formula	space group	system	experiment	functional	remark	result
Sb₂Te₅	Fdd2, no. 43	-	-	PBEsol	doubtful	lattice constant c 6.952 Å
ZrCu2Hg	Fm-3m	-	-	PBEsol	-	computed band gap 0.00 eV
fluorite-type LaH₂	Fm3̄m, no. 225	(110)-plane biaxial strain: +3%	unstrained LaH2 (Fm-3m): resistivity 30 μΩ cm (295 K)	PBEsol	-	phonon-limited resistivity at 300 K 17.8 μΩ cm
CaCd₂P₂	P3̄m1, no. 164	-	-	PBEsol	doubtful	mean electronic relative permittivity 12.55; long-wavelength refractive index (mean over directions) 3.543
MgNiAgIn	F-43m	-	-	PBEsol	-	bulk modulus 102 GPa
CaRhN	P4/mmm, no. 123	-	-	optB88-vdW	-	density of states within about 0.2 eV of the Fermi level 0.498 states/eV per atom; mean Fermi velocity 6.029 10⁵ m/s; shear modulus (Hill average) 45.95 GPa; Young's modulus (Hill average) 121.2 GPa; elastic constant C11 101.7 GPa; elastic constant C12 83.82 GPa
ZrNi₄Au	F4̄3m, no. 216	-	-	HSE06	-	computed band gap 0.00 eV
Cd₃HgS₄	P4̄3m, no. 215	-	-	HSE06	-	computed smallest direct gap 1.644 eV